DFT results

Task: estimate the r2SCAN result for Ba₄Si₃GeO₁₂ [P1, triclinic] (remark: doubtful: it includes the strain energy of another functional's geometry).
Answer: formation enthalpy -3.08 eV per atom

Task: estimate the PBE result for the (100) surface of rutile vanadium dioxide (film thickness 6.8 Å).
Answer: net magnetic moment μ 0.33 μB/atom

Task: estimate the PW91 result for a (101̄0) thin film of AuCdSn₂ (~12 Å thick, indexed on the ordered crystal's axes, outermost Sn replaced by Ge).
Answer: electron work function 4.30 eV

Task: estimate the PBEsol result for Se substituting for Cl in cubic strontium chloride (Se doping level: 25%).
Answer: total spin moment per cell 1 μB and maximum local spin moment 0.600 μB

Q: What does PET-MAD-S 1.6 (machine-learned potential) give for the (001) surface of C49-titanium disilicide (film thickness 7.1 Å)?
A: The E_surf is 1.86 J m⁻².

Task: estimate the HSE06@PBE result for a 2D form of HgSbSe₃.
Answer: E_vac − E_CBM 4.76 eV

Q: What does MACE-MPA-0 (machine-learned potential) give for AlInB₂O₆ [R3̄, rhombohedral]?
A: The bulk modulus is 182 GPa.

Q: What does PBE give for Cd substituting for In (6-fold site) in InGaS₃ [Cm, monoclinic] (Cd doping level: 25%)?
A: The theoretical maximum bandgap in the neighbourhood of the Fermi energy is 0.308 eV and the theoretical E_gap (HOMO-LUMO) is 0.308 eV.
Measurements on undoped InGaS3 (P61) find a band gap of 2.73 eV (imaging spectroscopic ellipsometry).